{"formula": "CCdFO3Rb", "sg": "P-6m2, #187", "measured": "optical gap = 5.05 eV (powder, diffuse reflectance)", "xc": "HSE06 hybrid DFT", "calculated smallest direct gap [eV]": 3.58, "calculated E_gap with SO coupling [eV]": 3.58}
{"formula": "CuMn2O9Sr4", "sg": "P1, #1", "xc": "r²SCAN+U", "formation energy [eV/atom]": -2.51}
{"formula": "C14H14Mn2N2O16P2", "sg": "P-1, #2", "xc": "r²SCAN+rVV10", "elastic constant C24 [GPa]": -3.7, "elastic constant C25 [GPa]": -4.9, "elastic constant C26 [GPa]": -1.3, "elastic constant C34 [GPa]": -1.8, "elastic constant C35 [GPa]": -1.7, "elastic constant C36 [GPa]": 16.4}
{"formula": "Mo2Zn2Al7", "sg": "C2/m", "xc": "r2SCAN meta-GGA", "V/N [Å³ per atom]": 15.7}
{"formula": "AgBr6Cs2Y", "sg": "Fm-3m, #225", "xc": "HSE06 hybrid DFT", "calculated smallest direct gap [eV]": 5.08, "calculated E_gap with SO coupling [eV]": 4.59}
{"formula": "F5OV2", "sg": "Pc, #7", "xc": "r²SCAN+U", "hole effective mass at 12° from the a axis [m_e]": 5.1, "m_h* (12° from c*) [m_e]": 6.5, "b-axis hole mass m_h,b [m_e]": 20}
{"formula": "Rb2YNp3O12", "sg": "C2/m", "xc": "r2SCAN meta-GGA", "net magnetization [Bohr magnetons per atom]": 0.00}
{"formula": "LuMo4Na5O16", "sg": "I41/a, #88", "xc": "r2SCAN meta-GGA", "hole effective mass in the ab plane [m_e]": 12, "m_h* along c [m_e]": 14}
{"formula": "C38H18O12S2", "sg": "P-1, #2", "xc": "r²SCAN+rVV10", "energy above the hull (EAH) [meV per atom]": 256, "cohesive energy E_c [eV/atom]": 5.61, "ρ [g/cm³]": 1.81}
{"formula": "VAs", "sg": "P-6m2", "xc": "r2SCAN meta-GGA", "unscreened plasma frequency [eV]": 1.92, "√⟨v_F²⟩ [×10⁵ m/s]": 2.65, "ρλ [×10⁻¹⁶ Ω m²]": 39.6, "lowest Drude plasma frequency [eV]": 1.63, "maximum Drude plasma frequency [eV]": 2.40, "product of bulk resistivity and mean free path (ρ_0λ) along the optimal axis [×10⁻¹⁶ Ω m²]": 29.1}
{"formula": "Ca2Cu3AlSi4", "sg": "P-4m2", "xc": "r2SCAN meta-GGA", "R at λ = 450 nm [%]": 46, "R at λ = 550 nm [%]": 47, "R at λ = 633 nm [%]": 44, "R at λ = 650 nm [%]": 43}
{"formula": "LaNi5P2", "sg": "Immm", "xc": "r2SCAN meta-GGA", "Fermi-level DOS projected onto La 5d orbitals (per eV per La atom)": 0.45, "Fermi-level DOS projected onto La 4f orbitals (per eV per La atom)": 0.069, "Fermi-level DOS projected onto Ni 3d orbitals (per eV per Ni atom)": 0.76, "Fermi-level DOS projected onto P 3p orbitals (per eV per P atom)": 0.43}
{"formula": "TiWMnFe", "sg": "F-43m", "xc": "r2SCAN meta-GGA", "net magnetization [Bohr magnetons per atom]": 0.00}
{"formula": "HfNiSi2Zr", "sg": "C2/m, #12", "xc": "r2SCAN meta-GGA", "magnitude of the Zr quadrupole coupling constant [MHz]": 16.1, "highest Zr NQR frequency [MHz]": 4.55, "V_zz(Ni) [×10²¹ V/m²]": 2.00, "asymmetry parameter η of the Ni EFG tensor": 0.30, "magnitude of the Ni quadrupole coupling constant [MHz]": 7.83, "highest Ni NQR frequency [MHz]": 3.97}
{"formula": "Ca3MnO4", "sg": "Pmmm, #47", "xc": "r²SCAN+U", "per-atom electron population of the occupied Mn(3d) states": 5.2, "Mn 3d-band center vs. VBM (occupied states) [eV]": -2.65, "per-atom electron population of the occupied O(2p) states": 5.4, "O 2p-band center vs. VBM (occupied states) [eV]": -2.32}
{"formula": "V4SiTe4S4", "sg": "F-43m", "xc": "r2SCAN meta-GGA", "elastic constant C11 [GPa]": 71.4, "elastic constant C12 [GPa]": 26.6, "elastic constant C44 [GPa]": 38.0}